Computed values

* Si-doped AlGaN (90% Al, [Si] = 10^18.7 cm⁻³) grown at 1120 °C with Δμ(N) = −0.18 eV: our DFT code (r2SCAN, Freysoldt) (remark: the most electrons that any dose of the donor gives) log₁₀(doping limit/cm⁻³) 16.47
* Ca2PtGaC6 (P-6m2): a learned potential, which relaxed it where DFT didn't MLIP equilibrium volume V_0 13.61 Å³ per atom, formation energy after relaxation with a machine-learned potential only -0.342 eV/atom, E_hull (ML potential only, no DFT relaxation) -16 meV atom⁻¹
* CaBeGe (P4/nmm): r2SCAN+rVV10 theoretical density 3.65 g/cm3, formation energy with respect to competing phases 64 meV atom⁻¹, cohesive energy per atom 3.85 eV/atom, electronic density of states at the Fermi level N(E_F) 0.10 per eV per atom
* LiGdCu₂P₂ (lithium gadolinium copper phosphide) (No. 164): DFT (r2SCAN) crystal elongation from the Wulff construction 1, particle flatness (Wulff model) 1.69, fraction of the Wulff shape covered by the predominant {hkl} family 44 %, area-weighted mean surface energy from the Wulff construction 0.84 J/m², ΔE_f (5 nm particle) -0.783 eV/atom, {0001} Wulff area fraction 23 %
* Tm₃Cu₄Si₄ (thulium copper silicide) (No. 71): DFT (r2SCAN) enthalpy of formation -0.67 eV/atom
* cubic ZnIn2S4 (Fd-3m), (110) surface: r2SCAN+rVV10 (remark: may be polar) surface energy per unit area 0.75 J/m²
* Si: the Si(001) surface with 1 C, 3 O and 2 H added, structure 8f51b5: our DFT code (PBEsol) E − E_start -4.87 eV
* cadmium-doped InP (dopant concentration 5.5×10¹⁶/cm³, strain +0.6%): VASP (PBEsol) dopant ionization energy 36.1 meV, root mean square (RMS) radius 2.81 nm, carrier freezeout temperature (T_fo) 132 K
* Ge9As (P3m1): DFT (PBEsol) atomic volume 22.4 Å³ per atom
* ZnCu₂GeO₄ (No. 10), ISPIN = 1: HSE06+D3 atomic volume 10.8 Å³ per atom
* TlBiO₂ (thallium bismuth oxide) (No. 13): DFT (r2SCAN) enthalpy of formation -1.05 eV/atom
* Sr-Gd-Pt compound SrGdPt₂ (No. 59): DFT (r2SCAN) calculated bandgap energy 0.00 eV
* PbF2 (Fm-3m), (331) surface: r2SCAN+rVV10 surface energy per unit area 0.39 J/m²
* Ti-Sn compound Ti₆Sn₅ (No. 194): r2SCAN+rVV10 (remark: the magnetic order is undecided) magnetic moment per atom 0.00 μB/atom
* ThNi₂Ge₂ (thorium nickel germanide) (No. 139), (1 0 3)-oriented surface: RPBE DFT-RPBE adsorption energy E_ads of H 0.01 eV, DFT-RPBE adsorption energy E_ads of N -0.53 eV, RPBE adsorption energy difference E_ads(H) − E_ads(N) 0.54 eV
* KIr₂P₂ (potassium iridium phosphide) (No. 139), (0 0 1)-oriented surface, another termination: DFT (PBE) surface energy per unit area 0.47 J/m²
* MgAlF₅ (magnesium aluminum fluoride) (No. 15): DFT (r2SCAN) enthalpy of formation -3.81 eV/atom
* SrNiO₃ (strontium nickel oxide) (No. 12): r2SCAN+U atomic volume 11.9 Å³ per atom
* Ba₂SbH(022̄1) surface (No. 166): r2SCAN+rVV10 (remark: perhaps lowered by a distortion) surface energy per unit area 0.41 J/m²
* Nb-W-Tc compound Nb₂WTc (No. 225), (3 3 1)-oriented surface: r2SCAN+rVV10 surface energy per unit area 3.47 J/m²
* Y-Rh-Al compound YRhAl₂ (No. 63): DFT (r2SCAN) theoretical density 5.42 g/cm3, formation energy with respect to competing phases 13 meV atom⁻¹, electronic density of states at the Fermi level N(E_F) 0.62 per eV per atom
* BiRhS (bismuth rhodium sulfide) (No. 198), (1 0 0)-oriented surface: r2SCAN+rVV10 E_vac − E_VBM 4.69 eV
* delafossite CuLaO₂ (No. 166): r2SCAN+rVV10 atomic volume 17.9 Å³ per atom [measured: volume = 18.10 Å³/atom (diffraction)]
* BN: monolayer hexagonal BN with 2 C and 2 O added, structure ba3880: our DFT code (PBEsol) E − E_start 0.65 eV
* αII-VO₅P: DFT (r2SCAN) atomic volume 11.4 Å³ per atom [measured: VO5P (Pnma): volume = 11.87 Å³/atom (diffraction)]
* CsPaO₃ (cesium protactinium oxide) (No. 148): r2SCAN+rVV10 atomic volume 21.4 Å³ per atom
* WS2, doped with 10^20.4 cm⁻³ Nb, grown at 700 °C with anion share 0.7: VASP (PBEsol) base-10 logarithm of the hole concentration per cm³ 20.40, dopant supersaturation -0.117 eV
* Lu2MgNiCd (Cmcm), interstitial H: DFT (r2SCAN) H–host binding energy for a single guest atom 1.28 eV, relaxation volume of one H interstitial 0.1 Å^3, change in total magnetic moment of the cell on adding one H atom 1.04 μB
* Cu-terminated Cu/Rh bilayer supported on Ru(0001) at T = 0 °C: RPBE harmonic vibrations ν(M–CO) of atop CO 391 cm^-1
* La₂P (lanthanum phosphide) (No. 225), (1 1 1)-oriented surface: r2SCAN+rVV10 surface energy per unit area 0.99 J/m²
* Pd₅B₂ (palladium boride) (No. 15): DFT (r2SCAN) enthalpy of formation -0.26 eV/atom [measured: formation enthalpy = -179.3 kJ/mol (Mn5C2 type)]
* La-Ru-Al compound La₂Ru₂Al (No. 71): DFT (r2SCAN) atomic volume 21.9 Å³ per atom